Calculations on CaFe<sub>2</sub>Si<sub>2</sub> in No. 139 (-2% [001] uniaxial strain) with PBEsol+SOC yield a magnetic moment of 0.20 μB/atom.
With HSE06 hybrid DFT, we obtain for SrV<sub>10</sub>O<sub>15</sub> in No. 64 (+1% [010] uniaxial strain) (remark: doubtful) a magnetic moment of 0.23 μB/atom.
Calculations on Hf<sub>4</sub>VSSe<sub>9</sub> in No. 156 with rev-vdW-DF2 yield a magnetic moment of 0.07 μB/atom.
Calculations on PdPtNi<sub>6</sub> in No. 187 (FM state) with r2SCAN-L yield a magnetic moment of 0.59 μB/atom.
With WC, we obtain for KCrSe<sub>2</sub> in No. 166 a magnetic moment of 0.75 μB/atom. Measurements on KCrSe2 (R-3m) find a saturation moment per atom of 0.6825 μB (in a saturating field, 2 K, vibrating-sample magnetometry).
With DFT-LDA, we obtain for CrPt<sub>2</sub> in No. 71 (fixed NbPt<sub>2</sub> cell) a magnetic moment of 0.30 μB/atom.
Calculations on MnCo<sub>4</sub>Pd<sub>4</sub> in No. 139 with DFT (PBEsol) yield a magnetic moment of 1.31 μB/atom.
Calculations on ordered Fe<sub>2</sub>CoSn<sub>0.25</sub>Ge<sub>0.75</sub> in No. 215 with HSE06 hybrid DFT yield a magnetic moment of 1.86 μB/atom.
With WC, we obtain for BaCoS<sub>2</sub>O<sub>8</sub> in No. 148 a magnetic moment of 0.25 μB/atom.
With HSE12s, we obtain for BaRuSbO<sub>6</sub> in No. 149 a magnetic moment of 0.33 μB/atom.
Calculations on FeCoNi<sub>5</sub> in No. 160 with optPBE-vdW yield a magnetic moment of 1.02 μB/atom.
Calculations on Cs2CrClBr5 in I4mm (-1.2% biaxial strain in the (001) plane) with r2SCAN meta-GGA yield a magnetic moment of 0.23 μB/atom.